DFT results

Measurements on SrIn2O4 (Pnma) find a volume of 13.10 Å³/atom (diffraction). Within DFT-HSE06, CaFe2O4-type strontium indium oxide is found to have a volume of 13.2 Å³/atom.

Within revPBE+D3, D022 VAl3 (I4/mmm) is found to have a volume of 13.9 Å³/atom.

In experiments on TbMnO3 (Pnma), the volume is 11.49 Å³/atom (diffraction). terbium manganite (TbMnO3) (Pnma) was studied in optB86b-vdW, where its volume equals 11.3 Å³/atom.

As measured, Ba3Zr2S7 (P42/mnm) has a volume of 26.32 Å³/atom (153 K, diffraction). Ruddlesden-Popper Ba3Zr2S7 (P42/mnm) was studied in PBE0, where its volume equals 26.7 Å³/atom.

In experiments on BaTe (Fm-3m), the volume is 42.62 Å³/atom (diffraction). NaCl-type barium monotelluride was studied in DFT-PBE, where its volume equals 44.1 Å³/atom.

Measurements on Na3VB6O13 (P212121) find a volume of 10.77 Å³/atom (273 K, diffraction). Na3VB6O13 (P212121) was studied in DFT-r2SCAN, where its volume equals 10.5 Å³/atom.

sulvanite copper niobium selenide was studied in r2SCAN0, where its volume equals 23.2 Å³/atom.

Measurements on Cd4As2I3 (Pa-3) find a volume of 30.46 Å³/atom (diffraction). Cd4As2I3 (Pa-3) was studied in DFT-r2SCAN, where its volume equals 31.5 Å³/atom.

Experimentally, LaAuSb2 (P4/nmm) has a volume of 25.66 Å³/atom (diffraction). LaAuSb2 (P4/nmm) was studied in DFT-HSE06, where its volume equals 26.1 Å³/atom.

In experiments on Zn3P2 (P42/nmc), the volume is 18.59 Å³/atom (diffraction). alpha-trizinc diphosphide (P42/nmc) was studied in AM05, where its volume equals 17.9 Å³/atom.

EuCd2P2 (P-3m1) was studied in PBE0, where its volume equals 23.5 Å³/atom.

Measurements on HfV2 (Fd-3m) find a volume of 16.87 Å³/atom (diffraction). Within r2SCAN+D4, C15 HfV2 (Fd-3m) is found to have a volume of 16.7 Å³/atom.